{"compound": "MgRuAs", "space_group": "No. 189", "method": "r2SCAN", "a-axis lattice constant [Å]": 6.707, "c-axis lattice parameter [Å]": 3.598, "mass density [g/cm^3]": 7.120, "average nearest-neighbour interatomic distance [Å]": 2.561}
{"compound": "Cd4SSeTe2", "space_group": "No. 38", "method": "HSE06", "E_form [eV per atom]": -0.6}
{"compound": "Ti4AgZn", "space_group": "No. 123", "method": "r2SCAN", "a-axis lattice constant [Å]": 2.985, "c-axis lattice parameter [Å]": 11.17, "mass density [g/cm^3]": 6.089, "average nearest-neighbour interatomic distance [Å]": 2.787, "average distance from Ag to its 12 nearest neighbors [Å]": 2.930}
{"compound": "LiTaSe3", "space_group": "No. 161", "method": "PBEsol", "remark": "doubtful", "n_avg (long-wavelength limit, mean over directions)": 4.603}
{"compound": "Li2LaRhO4", "space_group": "No. 10", "method": "M06-HF", "calculated band gap [eV]": 10.9}
{"compound": "K2PtF4", "space_group": "No. 123", "method": "r2SCAN", "remark": "doubtful", "electron effective mass m* [m_e]": 2.18}
{"compound": "CdGeO3", "space_group": "R-3", "system": "on the lattice of ZnGeO3", "method": "HSE06", "calculated band gap [eV]": 4.4}
{"compound": "HP-Bi2O3", "system": "under biaxial strain of +0.8% in the (0001) plane", "method": "r2SCAN", "remark": "without LO-TO splitting", "maximum zone-center phonon frequency (no LO-TO splitting) [cm^-1]": 564}
{"compound": "Na2CdSnO4", "space_group": "No. 82", "method": "PBEsol", "E_form [eV per atom]": -1.5}
{"compound": "VTi2W3", "space_group": "No. 123", "method": "PBEsol", "elastic stiffness constant C33 [GPa]": 289.6, "elastic stiffness constant C44 [GPa]": 47.36, "ν_VRH": 0.396, "polycrystalline P-wave velocity [km s⁻¹]": 4.709, "isotropic aggregate VS [km s⁻¹]": 1.953, "θD from the mean sound velocity [K]": 266.4}
{"compound": "gray Se", "method": "MACE-MPA-0+D3(BJ) (machine-learned potential)", "V/N [Å³/atom]": 29, "measured": "volume = 27.10 Å³/atom (diffraction)"}
{"compound": "LiNaO", "space_group": "No. 129", "method": "evGW0@PBEsol", "calculated band gap [eV]": 4.2}
{"compound": "In2SnTeO8", "space_group": "No. 65", "method": "r2SCAN", "mh* (harmonic average over directions) [m_e]": 1.565}
{"compound": "TaMoB2", "space_group": "No. 5", "method": "MS0", "V/N [Å³/atom]": 11}
{"compound": "Ga2Al3P5", "space_group": "Cm", "method": "DD-RSH-CAM", "calculated Eg^dir [eV]": 2.779}
{"compound": "α-Sr2VO4", "space_group": "No. 139", "system": "under biaxial strain of +1.6% in the (100) plane", "method": "r2SCAN", "remark": "without LO-TO splitting", "maximum zone-center phonon frequency (no LO-TO splitting) [cm^-1]": 575, "measured": "unstrained Sr2VO4 (I4/mmm): highest zone-centre phonon = 605 cm⁻¹ (polycrystal, 280 K, Lorentz fit to infrared reflectivity)"}
{"compound": "VTiSi", "space_group": "No. 129", "system": "lattice parameters set to ZrTiSi values", "method": "PBEsol", "electronic DOS in a window of about ±0.2 eV centered on the Fermi energy [states/eV per atom]": 1.159, "isotropically averaged Drude plasma energy [eV]": 3.282, "bare in-plane plasma frequency ωp,ab [eV]": 3.659, "c-axis Drude plasma frequency [eV]": 2.354, "direction-averaged resistivity scaling figure of merit (ρ0λ) [10⁻¹⁶ Ω m²]": 12.65, "bulk resistivity × MFP, basal plane [10⁻¹⁶ Ω m²]": 10.64}
{"compound": "Lu2YAlO6", "space_group": "No. 148", "method": "r2SCAN", "E_form [eV per atom]": -3.6}
{"compound": "Sr2FeO2F2", "space_group": "No. 139", "method": "r²SCAN+rVV10", "electronic DOS in a window of about ±0.2 eV centered on the Fermi energy [states/eV per atom]": 0.103, "electron spin polarization in an energy window around EF [%]": -48.56, "maximum local spin moment [μ_B]": 3.340}
{"compound": "LaAg2Al3", "space_group": "No. 191", "method": "r2SCAN", "remark": "without LO-TO splitting", "maximum zone-center phonon frequency (no LO-TO splitting) [cm^-1]": 373}
{"compound": "Y2NiZnSi2", "space_group": "No. 25", "method": "PET-OMat-S (machine-learned potential)", "remark": "without LO-TO splitting", "maximum zone-center phonon frequency (no LO-TO splitting) [cm^-1]": 360}
{"compound": "Hf2TiGeO8", "space_group": "No. 21", "method": "r2SCAN", "calculated Eg^dir [eV]": 3.422}
{"compound": "Heusler MnCo2Si", "space_group": "Fm-3m", "method": "BLYP", "minimum optical phonon frequency ω_min at the Γ point (imaginary modes negative) [cm^-1]": 229.8}
{"compound": "ZnHgSn2O6", "space_group": "No. 146", "method": "r2SCAN", "mh* (harmonic average over directions) [m_e]": 1.781}
{"compound": "α-AgAlO2", "system": "under biaxial strain of -0.5% in the (0001) plane", "method": "PBEsol", "strain energy [meV per atom]": 0.790, "average of the two in-plane principal stresses (tension taken as positive) [GPa]": -1.914}
{"compound": "InSbO2", "space_group": "No. 166", "method": "PBEsol", "E_form [eV per atom]": -1.2}
{"compound": "cinnabar (HgS)", "system": "[0001]–[1-100] shear strain: +1.5%", "method": "rVV10", "remark": "without LO-TO splitting", "maximum zone-center phonon frequency (no LO-TO splitting) [cm^-1]": 312, "measured": "unstrained HgS (P3121): highest zone-centre phonon = 342 cm⁻¹ (Raman and infrared spectroscopy)"}
{"compound": "Cd2GeSiAs3P", "space_group": "No. 1", "method": "HSE06", "calculated band gap [eV]": 1.3}
{"compound": "Ti2SiMoC4", "space_group": "No. 156", "method": "PBEsol", "calculated band gap [eV]": 0.0}
{"compound": "Cs6AgAuO2", "space_group": "No. 187", "method": "PBEsol", "G_Hill [GPa]": 3.36, "polycrystalline Young's modulus (Hill) [GPa]": 8.99, "largest normal-mode wavenumber at the simulation cell's Brillouin-zone center [cm^-1]": 317.1, "excess enthalpy over a mechanical mixture of P63/mmc Cs3AuO and P63/mmc Cs3AgO [meV per atom]": 1.223, "ν_VRH": 0.338}
{"compound": "Mg3VO4", "space_group": "No. 13", "system": "under biaxial strain of -1.2% in the (100) plane", "method": "r²SCAN+rVV10", "V/N [Å³/atom]": 9}
{"compound": "Sb2Se2Te", "space_group": "No. 166", "method": "HSE06+D3", "remark": "without LO-TO splitting", "maximum zone-center phonon frequency (no LO-TO splitting) [cm^-1]": 206}